Computed values

Compound, Symmetry, System, Method, Remark, Shear sound speed (polycrystalline) [km/s], Elastic Debye temperature θD [K], expt.
cubic cuprous selenide, -, -, DFT-LDA, doubtful, 0.552, 75.96, Debye temperature 235 K (α)
TiNbCrN₃, "P3̄m1, #164", "P3̄m1 ordering, 33% unlike pairs", PET-OMat-S (machine-learned potential), -, 4.244, 660.3, -
BaSnTi₂O₆, "Amm2, #38", -, WC, -, 3.222, 454.1, -
platinum monobismuthide, "Pm3̄m, #221", -, DFT (PBEsol), -, 1.162, 142.7, "PtBi (P63/mmc): Debye temperature 157.6 K (single crystal, calorimetric, T^3 term of the low-temperature heat capacity in 0.1 T)"
Sn₈SiC, "Imm2, #44", -, DFT-LDA, -, 2.202, 242.3, -
Ga3PAs2, Imm2, -, DFT (PBEsol), -, 3.061, 361.9, -
open-framework silicon (Si24), "Cmcm, #63", -, SCC-DFTB (tight binding), -, 4.835, 570.8, "Si (Fd-3m): transverse speed of sound 5.34 km/s, Debye temperature 645 K (single crystal, 280 K)"
pyrite iridium dioxide, -, -, r2SCAN meta-GGA, -, 3.500, 545.5, -
ordered InP₀.₂₅As₀.₇₅, "Amm2, #38", -, r2SCAN+rVV10, -, 2.349, 258.8, -
In₂GaP₃, "Imm2, #44", -, DFT (PBEsol), -, 2.854, 330.3, -
MgCo₂O₃, "P3m1, #156", -, DFT (PBE), not the ground state, 2.454, 363.2, -
Mn₆Ga₂CN, "P4/mmm, #123", -, DFT (PBE), -, 4.077, 608.6, -
TiMoN₂, "P3m1, #156", -, PET-OMat-S (machine-learned potential), -, 4.989, 767.2, -
ordered Mg₀.₇₅Zn₀.₂₅Se, "Cm, #8", -, DFT (PBE), -, 2.204, 248.2, -
austenite (iron), -, -, DFT (PBE), not the ground state, 3.969, 597.0, "Fe (Im-3m): transverse speed of sound 3.23 km/s (polycrystal, 293 K); Fe (phase not stated): Debye temperature 453 K (32 to 95 K, calorimetric, heat capacity Debye fit)"
hexagonal gallium(III) phosphide, -, -, PET-MAD-S 1.6 (machine-learned potential), -, 3.493, 423.2, "GaP (F-43m): transverse speed of sound 3.75 km/s; GaP (zincblende, F-43m): Debye temperature 450 K (0 K)"
SnSi₅, "Imm2, #44", -, DFT (PBEsol), -, 3.995, 469.9, -
yttrium orthoaluminate, "Imma, #74", -, DFT (PBEsol), -, 4.392, 674.4, "YAlO3 (perovskite structure, Pnma): transverse speed of sound 4.57 km/s (polycrystal)"
BaCa₂Ti₃O₉, "Cmmm, #65", -, DFT (PBE), -, 4.209, 606.8, -
ordered Si₀.₅Ge₀.₅, "Pmma, #51", -, DFT-LDA, -, 3.775, 449.3, -
titanium monosilicide, "Cmmm, #65", -, DFT (PBEsol), -, 3.608, 497.8, -
ordered GaP₀.₅As₀.₅, "P3m1, #156", -, DFT-LDA, -, 3.216, 386.5, -
zincblende aluminum arsenide, -, -, MACE-MPA-0 (machine-learned potential), -, 3.123, 364.1, Debye temperature 417 K (sphalerite)
Si₂SnGeO₈, "Cmm2, #35", -, DFT (PBEsol), -, 5.111, 804.3, -